Computed values

According to DFT-r2SCAN, ordered Sn₀.₂₅Si₀.₇₅ (No. 115) (-0.75% biaxial strain in the (001) plane) has an atomic volume of 23 Å³/atom.

According to DFT-r2SCAN, purple plague (Al₂Au) (No. 225) has an electron-phonon resistivity at 300 K of 6 micro-ohm cm. Experimentally, Al2Au (Fm-3m) has a resistivity of 7.9 μΩ cm (face-centred cubic).

According to PET-MAD-S 1.6 (machine-learned potential), As₂CaCd₂ (No. 164) has an atomic volume of 24 Å³/atom. In experiments on As2CaCd2 (P-3m1), the volume is 23.99 Å³/atom (diffraction).

At the PET-OMat-S (machine-learned potential) level, B₆La (No. 221) (-1.6% biaxial strain in the (001) plane) shows a strain energy per atom of 7.866 meV atom⁻¹ and an average in-plane stress (tensile positive) of -8.120 GPa.